* Al3CrO6 (P-1): r²SCAN+U mean atomic volume 8.8 Å3/atom
* Ta3WMoC4 (#160): DFT-r2SCAN mean atomic volume 11.6 Å3/atom
* NaHfOsH6 (#216): DFT-r2SCAN mean atomic volume 8.5 Å3/atom
* OsGaAl2 (#136), nonmagnetic calculation: DFT-PBE mean atomic volume 18.1 Å3/atom
* beta-Al2TiO5 (#63): DFT-HSE06 mean atomic volume 10.1 Å3/atom
* U2RhC2 (#139): DFT-PBE mean atomic volume 15.0 Å3/atom
* LiAc2TaO6 (#14): DFT-r2SCAN mean atomic volume 13.5 Å3/atom
* EuNiGa4 (#63): DFT-r2SCAN mean atomic volume 17.5 Å3/atom
* Sr2Sn (#225): r²SCAN+rVV10 mean atomic volume 42.2 Å3/atom [measured: Sr2Sn (Pnma): volume 37.94 Å³/atom (diffraction)]
* GdCoIrSi2 (#119): DFT-r2SCAN mean atomic volume 15.7 Å3/atom
* vacancy-ordered double perovskite Cs2HfI6: DFT-PBE mean atomic volume 48.1 Å3/atom [measured: volume 43.46 Å³/atom (diffraction)]
* Li2AgF6 (C2/m): DFT-r2SCAN mean atomic volume 10.6 Å3/atom
* Pb2TiTcO6 (Imma): DFT-r2SCAN mean atomic volume 13.7 Å3/atom
* Li6BN3 (#167): DFT-PBE mean atomic volume 8.3 Å3/atom
* CsRb2F6 (#71): PBE0 mean atomic volume 21.6 Å3/atom
* CoB2O3F2 (#155): r²SCAN+U+rVV10 mean atomic volume 9.4 Å3/atom